[PET-MAD-S 1.6+D3(BJ) (machine-learned potential)] Zn3SeTe2 (I-4m2): softest optical mode frequency at q = 0 (negative if unstable) = 57.71 1/cm
[HSE06] ordered In0.25Ga0.25Al0.5P0.5Sb0.5 (P2): computed bandgap = 0.9 eV
[OFR2] HgGa4P4Te (R3m), -3.6% isotropic strain within the (0001) plane: electronic DOS in a window of about ±0.2 eV centered on the Fermi energy = 0.155 states/eV per atom, E(ε) − E(0) = 30.09 meV/atom, direction-averaged in-plane stress σip (positive for tension) = -5.511 GPa
[PBEsol] LiCd2InTe4 (I-42m): directional harmonic mean hole mass ⟨1/mh*⟩⁻¹ = 0.253 m_0, Voigt–Reuss–Hill shear modulus = 12.12 GPa, Young's modulus (Voigt–Reuss–Hill average) = 32.34 GPa, C11 = 41.73 GPa, C12 = 26.68 GPa, C13 = 27.81 GPa
[r²SCAN] W4Nb3Mo (Cm), -0.75% biaxial strain in the (001) plane: maximum distance from W to its first-shell neighbors = 2.836 Å, out-of-plane strain ε⊥ for the (001) orientation = 0.852 %
[PBEsol] GeZrSnO6 (Cm): directional harmonic mean hole mass ⟨1/mh*⟩⁻¹ = 3.834 m_0, Voigt–Reuss–Hill shear modulus = 56.28 GPa, Young's modulus (Voigt–Reuss–Hill average) = 149.9 GPa, maximum zone-centre vibrational frequency of the computational cell = 767.2 1/cm, Poisson's ratio (Voigt–Reuss–Hill average) = 0.332, polycrystalline longitudinal sound velocity = 6.250 km/s
[PBEsol] BaZnOS (barium zinc oxysulfide) (P3m1): formation energy = -1.8 eV atom⁻¹
[PBEsol] SrIrGe2 (R-3m), +2.25% isotropic strain within the (0001) plane: electronic DOS in a window of about ±0.2 eV centered on the Fermi energy = 0.693 states/eV per atom, ⟨vF⟩ = 3.958 10⁵ m/s, E(ε) − E(0) = 13.91 meV/atom, direction-averaged in-plane stress σip (positive for tension) = 4.753 GPa
[PBEsol] Ni2In (Fd-3m): bulk elastic modulus = 159 GPa
[HSE06+D3(BJ)] ordered Sc2S0.5Se1.5Te (R3m): CBM effective mass = 0.56 m_0
[r²SCAN] Ba2Ag (I4/mmm): (ρλ)_ab = 19.18 10⁻¹⁶ Ω m², ρλ along the c-axis = 25.94 10⁻¹⁶ Ω m²
[HSE06+D3(BJ)] InAlO3 (Cmc2_1) (remark: without LO-TO splitting): highest Γ-point phonon frequency = 816 1/cm
[HSE06] epsilon-tricobalt nitride: electronic DOS in a window of about ±0.2 eV centered on the Fermi energy = 0.227 states/eV per atom, spin polarization P close to the Fermi level = -83.94 %, highest spin magnetic moment among all atomic sites = 2.145 μ_B
[PBEsol] Mn3Cu (Pm-3m): atomic volume = 11 A^3/atom
[GFN1-xTB (tight binding)] TiO2 (titania) (Pna2_1), uniaxial [010] strain of -1%: atomic volume = 21 A^3/atom [experimental value: unstrained TiO2 (P42/mnm): volume = 10.39 Å³/atom (300 K, diffraction)]
[vdW-DF3-opt2] Cu3Al (P63/mmc) (remark: doubtful: it includes the strain energy of another functional's geometry): ΔE relative to Fm-3m = -21.94 meV/atom
[PBEsol] Ag2MgGeTe4 (I-4): atomic volume = 31 A^3/atom
[PET-MAD-S 1.6 (machine-learned potential)] cotunnite-type calcium difluoride: softest optical mode frequency at q = 0 (negative if unstable) = 92.26 1/cm
[OFR2] Pt2AuZn3 (P4/mmm), P = 3 GPa: computed bandgap = 0.0 eV
[Stillinger-Weber (force field)] ordered Cd0.4Hg0.6Te (R3m): C44 = 14.87 GPa, Poisson's ratio (Voigt–Reuss–Hill average) = 0.328, polycrystalline longitudinal sound velocity = 2.993 km/s, transverse elastic wave velocity in the polycrystal = 1.515 km/s, Debye characteristic temperature from elastic data = 156.4 K
[PET-OMAD-S (machine-learned potential)] ordered SrMgSi0.5Ge0.5 (P4mm), uniaxial [110] strain of -2.25%: softest optical mode frequency at q = 0 (negative if unstable) = 94.33 1/cm
[GW (G₀W₀@HSE06)] ZrAuIn (F-43m): computed Eg^dir = 0.985 eV
[SevenNet-0 (machine-learned potential)] MgTiPd2 (Fm-3m), at the lattice parameters of MgHfPd2: softest optical mode frequency at q = 0 (negative if unstable) = -34.68 1/cm
[PBEsol] Ti2Hf2CN3 (Imm2): electronic DOS in a window of about ±0.2 eV centered on the Fermi energy = 0.326 states/eV per atom, Voigt–Reuss–Hill shear modulus = 187.9 GPa, Young's modulus (Voigt–Reuss–Hill average) = 458.6 GPa, Poisson's ratio (Voigt–Reuss–Hill average) = 0.220, polycrystalline longitudinal sound velocity = 7.276 km/s, transverse elastic wave velocity in the polycrystal = 4.358 km/s